HSE gives Rb2CsNbO4 (#121) a calculated bandgap of 4.84 eV.
HSE predicts that Cd2Hg3S3Se2 (#44) (biaxial ε∥ = +2.4%, (001) plane) has a calculated bandgap of 0.65 eV.
PBEsol+DMFT gives Cu2FeCl4 (#121) a max. long-lived d moment (PM state) of 3.880 Bohr magnetons and a largest instantaneous d-shell moment m_inst of 3.897 Bohr magnetons.
r2SCAN+SOC predicts that CuTi2Sb2P (Cm) has a DOS near EF (about ±0.4 eV) of 0.600 states/eV per atom and an energy relative to the composition-weighted average of CuTi2Sb3 and CuTi2P3 in their P-4m2 forms of 88.07 meV atom⁻¹.
DFT-LDA predicts that Cs2SeI4 (#139) (remark: without LO-TO splitting) has a top zone-centre optical mode of 155 cm^-1.
HSE predicts that NbWSiC3 (P3m1) (+1.6% biaxial strain in the (10-10) plane) has a DOS near EF (about ±0.2 eV) of 0.288 states/eV per atom, a strain energy of 9.500 meV atom⁻¹ and a direction-averaged in-plane stress σip (positive for tension) of 7.519 GPa.
MVS predicts that Mg2SiO4 (#164) (ε_[1-100] = +2.4%, uniaxial) has a calculated direct band gap of 5.927 eV. As measured, unstrained Mg2SiO4 (forsterite, Pnma) has an optical gap of 7.5 eV (single crystal, onset of absorption, possibly excitonic, band gap may be higher, optical transmission).
DFT-LDA predicts that VGe2 (#180) has a DOS near EF (about ±0.2 eV) of 0.617 states/eV per atom.
GGA-PBEsol predicts that Cd2SnSiAs4 (I-42m) (+2.4% uniaxial strain along [100]) has a min. optical phonon freq. at Γ (imag. as negative) of 43.87 cm^-1.
LAK predicts that FePt (Fddd) has a magnetic moment per atom of 1.81 μB/atom. Experimentally, FePt (P4/mmm) has a net moment of 1.7 μB/atom.
SevenNet-l3i5 (machine-learned potential) gives La6Zn4AlSn (#139) a c44 of 26.12 GPa, a Voigt-Reuss-Hill Poisson ratio ν_VRH of 0.355, a longitudinal acoustic velocity (polycrystalline average) of 3.255 km s⁻¹, a speed of sound (shear waves, polycrystal) of 1.545 km s⁻¹ and a Debye characteristic temperature from elastic data of 171.2 K.
r2SCANh+SOC gives MgHg3Se2Te2 (#156) (under 8 GPa) (remark: doubtful: the gap is so narrow that the bands may be crossed or inverted) a calculated direct band gap of 0.167 eV.
HSE predicts that FeRh3Ga2 (P4/mmm) has a magnetic moment per atom of 0.78 μB/atom.
SevenNet-0 (machine-learned potential) predicts that InGa3P3Sb (#160) (biaxial ε∥ = -0.5%, (0001) plane) has a strain energy of 0.351 meV atom⁻¹ and a direction-averaged in-plane stress σip (positive for tension) of -0.478 GPa.
MACE-MPA-0 (machine-learned potential) predicts that SrHfCu4Al2 (#187) has an E_f of -0.23 eV atom⁻¹.
HSE03 gives ScGa2 (#191) a calculated bandgap of 0.00 eV.
HSE gives K2AuCuS2 (C2/m) a calculated direct band gap of 2.397 eV.
WC gives HfPt6Ga (#123) a DOS near EF (about ±0.2 eV) of 0.535 states/eV per atom.
rMS-RPBEl predicts that SrCaZn4Bi4 (#12) (remark: doubtful: it includes the strain energy of another functional's geometry) has an E_f of -0.27 eV atom⁻¹.
SCAN0 predicts that Mg2Cd5S7 (#160) has a calculated bandgap of 3.41 eV.
r²SCAN predicts that Y2TeS (#166) has a lattice parameter a of 4.091 angstrom, a c of 20.75 angstrom, a density of 5.590 g/cm3 and a mean NN distance of 2.842 angstrom.
GGA-PBEsol predicts that CGeSi4 (#156) has a min. optical phonon freq. at Γ (imag. as negative) of 80.91 cm^-1.
HSE gives AuZn2AlTe4 (#121) (using the AgZn2AlTe4 cell parameters) a min. optical phonon freq. at Γ (imag. as negative) of 36.75 cm^-1.
GGA-PBEsol gives Ac4N2Se3 (#12) an average distance between Se and its 5 nearest neighbours of 3.254 angstrom.
r²SCAN predicts that CdMg4S4Se (I-4m2) (-4.5% biaxial strain in the (110) plane) has a total (electronic + ionic) dielectric constant of 6.8.
PET-OMat-S (machine-learned potential) predicts that Ti4PtLi (#123) (biaxial ε∥ = -2.4%, (110) plane) has a strain energy of 7.449 meV atom⁻¹ and a direction-averaged in-plane stress σip (positive for tension) of -2.995 GPa.
v2-sregTM predicts that MnCo4Ga3 (#166) has a DOS near EF (about ±0.2 eV) of 0.587 states/eV per atom, a spin polarisation near the Fermi level of 36.17 % and a maximum site-projected spin moment of 3.060 Bohr magnetons.
GAM gives CaZn2In (#123) a c33 of 52.79 GPa, a c44 of 44.54 GPa, a Voigt-Reuss-Hill Poisson ratio ν_VRH of 0.209, a longitudinal acoustic velocity (polycrystalline average) of 3.799 km s⁻¹, a speed of sound (shear waves, polycrystal) of 2.304 km s⁻¹ and a Debye characteristic temperature from elastic data of 267.2 K.
HSE predicts that MgZn5S3Te3 (#156) has a calculated bandgap of 1.16 eV.
r²SCAN gives MgIrZn (#107) a DOS near EF (about ±0.2 eV) of 0.239 states/eV per atom, a mean magnitude of the group velocity on the Fermi surface of 8.027 10⁵ m/s, a direction-averaged Drude plasma frequency of 5.304 eV, an ωp (basal plane) of 4.812 eV, a c-axis unscreened plasma energy of 6.172 eV and a (ρλ)_avg over directions of 14.37 10⁻¹⁶ Ω m².
PET-MAD-S 1.6 (machine-learned potential) predicts that rhombohedral LaAlO3 (biaxial ε∥ = +0.8%, (10-10) plane) has a volume per atom of 10.9 Å³/atom. When unstrained LaAlO3 (R-3c) is measured, the volume is 10.85 Å³/atom (diffraction).
r²SCAN gives Cu3AsS4 (#215) (ε_[110] = +2%, uniaxial) a calculated bandgap of 0.00 eV. Experiment gives unstrained Cu3AsS4 (phase not stated) a band gap of 1.24 eV (298 K).